Calculated properties

GaAs (gallium monoarsenide) (under biaxial strain of +3% in the (001) plane) was studied in LAK, where its volume per atom equals 24.7 Å3/atom. Experimentally, unstrained GaAs (F-43m) has a volume of 22.59 Å³/atom (diffraction).

Si (elemental silicon) was studied in DFT-LDA, where its volume per atom equals 19.9 Å3/atom. Experimentally, it has a volume of 20.02 Å³/atom (diffraction).

Within GGA-PBEsol, L21 MgNi₂Sn is found to have an average DOS within approximately ±0.2 eV of the Fermi level of 0.495 states/eV per atom, a ⟨vF⟩ of 6.521 10⁵ m/s, a Voigt–Reuss–Hill shear modulus of 53.80 GPa, a polycrystalline Young's modulus (Hill) of 141.8 GPa, a stiffness matrix element C11 of 163.6 GPa and a stiffness matrix element C12 of 113.0 GPa.

α-quartz GeO2 (space group P3221) was studied in r2SCANh, where its calculated band gap equals 4.99 eV. In experiments on it, the band gap is 6.6 eV (hexagonal, quartz type).

NiAs-type IrSn (space group P63/mmc) (+1.6% biaxial strain in the (0001) plane) was studied in GGA-PBEsol, where its volume per atom equals 19.5 Å3/atom. As measured, unstrained IrSn (P63/mmc) has a volume of 19.05 Å³/atom (diffraction).

ordered In₀.₅Ga₀.₅N (space group P4̄m2) (-1.2% uniaxial deformation along [001]) was studied in PBEsol on HSE06 bands + spin-orbit coupling, where its one-third of the trace of the electron mobility tensor at 300 K equals 2803 cm²/(V s), its electron mobility along the stress direction at 300 K equals 2636 cm²/(V s), its μn (⊥ stress, avg., 300 K) equals 2886 cm²/(V s), its orientation-averaged mobility of holes at 300 K equals 117.3 cm²/(V s), its longitudinal hole mobility μh (along the stress, T = 300 K) equals 101.9 cm²/(V s) and its average hole mobility perpendicular to the stress at 300 K equals 125.0 cm²/(V s).

Within GGA-PBE, AuCu3-type Ga₃Sc (remark: without LO-TO splitting) is found to have a top zone-centre optical mode of 238 cm⁻¹.

Within r2SCAN+rVV10, α-elemental tin (at 0.5 gigapascals) is found to have a volume per atom of 34.5 Å3/atom. Measurements on Sn (Fd-3m) at ambient pressure find a volume of 34.19 Å³/atom (diffraction).

BaSn (space group Cmcm) was studied in GGA-PBE, where its average DOS within approximately ±0.2 eV of the Fermi level equals 0.409 states/eV per atom and its ⟨vF⟩ equals 3.444 10⁵ m/s.

Within GGA-PBEsol, ω-titanium (at 4 gigapascals) is found to have a lattice parameter a of 4.466 Å, a unit-cell edge length c of 2.772 Å, a ρ of 4.980 g cm⁻³, an avg. NN distance rNN of 2.643 Å, a shortest Ti–neighbor distance in the first coordination shell of 2.578 Å and a maximum first-shell bond length around titanium of 2.927 Å. As measured, Ti (phase not stated) at ambient pressure has a density of 4510 kg/m³ (100 K). As measured, Ti (ω, P6/mmm) at ambient pressure has a = 4.625, c = 2.813 Å.

BN (boron nitride) (space group P6̄m2) (under biaxial strain of -4.5% in the (0001) plane) was studied in non-SCC DFTB+LJ (tight binding) (remark: doubtful), where its hole eff. mass (directional harmonic avg.) equals 0.806 m_e.

Within GGA-PBEsol, GaBPSb (space group P3m1) is found to have a minimum optical phonon frequency ω_min at the Γ point (imaginary modes negative) of 73.84 cm⁻¹.

CdLiPS₄ (space group I4̄) was studied in PET-OMat-S (machine-learned potential), where its volume per atom equals 24.3 Å3/atom.

Within GGA-PBEsol, C₃HfTi₂ (space group I4/mmm) is found to have a stiffness matrix element C33 of 551.0 GPa, a stiffness matrix element C44 of 165.3 GPa, a Poisson's ratio νH in the Hill approximation of 0.210, an isotropic aggregate VP of 7.932 km s⁻¹, a transverse acoustic velocity vT in polycrystalline form of 4.804 km s⁻¹ and an elastic Debye temperature θD of 715.9 K.

Within HSE06@PBE, MgO₃Zn₂ (space group I4̄m2) (under biaxial strain of -1% in the (100) plane) is found to have a calculated min. direct gap of 3.252 eV. Experimentally, MgO3Zn2 (alloy, P63mc) has a band gap of 3.99 eV (film, optical transmission).

B₂NP (space group P3m1) was studied in RPBE, where its electron effective mass m* equals 0.43 m_e.